Simulation summary

* NaCl-type LaS, pressure: 0.5 GPa: DFT (r2SCAN) DOS near E_F (about ±0.2 eV) 0.546 states/eV per atom, ⟨v_F⟩ 7.321 10⁵ m/s, direction-averaged Drude plasma frequency 5.859 eV, directionally averaged resistivity–mean free path product 11.23 10⁻¹⁶ Ω m²
* α-Sn, ε = -2.4% along [110], all other strain components zero: AM05 DOS near E_F (about ±0.2 eV) 0.060 states/eV per atom, strain energy 4.509 meV atom⁻¹, σ_uniaxial (tensile > 0) -1.735 GPa
* B2 TiRu [#221], pressure: 9 GPa: DFT (r2SCAN) DOS near E_F (about ±0.2 eV) 0.239 states/eV per atom, ⟨v_F⟩ 7.014 10⁵ m/s
* TiFe [Pm-3m], on the lattice of TiRe: DFT (PBEsol) DOS near E_F (about ±0.2 eV) 0.401 states/eV per atom, ⟨v_F⟩ 2.876 10⁵ m/s, Voigt–Reuss–Hill shear modulus 63.57 GPa, isotropic Young's modulus in the Voigt–Reuss–Hill (VRH) scheme 156.1 GPa, C11 238.6 GPa, C12 24.07 GPa; vs measured: unstrained TiFe (B2 (CsCl type), Pm-3m): C11 = 310 GPa (ultrasonic resonance and velocity), C12 = 86 GPa (ultrasonic resonance and velocity)
* MgAgSb [#216]: DFT (PBEsol) DOS near E_F (about ±0.2 eV) 0.163 states/eV per atom, ⟨v_F⟩ 7.229 10⁵ m/s, Voigt–Reuss–Hill shear modulus 22.57 GPa, isotropic Young's modulus in the Voigt–Reuss–Hill (VRH) scheme 60.91 GPa, C11 82.96 GPa, C12 59.64 GPa; vs measured: MgAgSb (I-4c2): Young's modulus = 55 GPa (polycrystal, nanostructure, indentation)
* hcp Ag [#194], uniaxial [1-100] strain of +3%: DFT (PBE) DOS near E_F (about ±0.2 eV) 0.285 states/eV per atom, ⟨v_F⟩ 13.03 10⁵ m/s
* Y2C [#166], pressure: 4.5 GPa: DFT (PBE) DOS near E_F (about ±0.2 eV) 0.908 states/eV per atom, ⟨v_F⟩ 2.345 10⁵ m/s
* hcp Sc [#194], uniaxial [0001] strain of -4.5%: DFT (PBE) DOS near E_F (about ±0.2 eV) 1.732 states/eV per atom, ⟨v_F⟩ 2.758 10⁵ m/s, direction-averaged Drude plasma frequency 4.230 eV, free-carrier plasma energy in the ab plane 3.447 eV, unscreened plasma frequency along c 5.470 eV, directionally averaged resistivity–mean free path product 8.479 10⁻¹⁶ Ω m²